{"formula": "tetragonal double perovskite Sr2GaSbO6", "observed": "band gap 3.83 eV (B-site ordered tetragonal double perovskite, powder, 300 K, diffuse reflectance)", "xc": "HSE06", "calculated Eg [eV]": 3.32}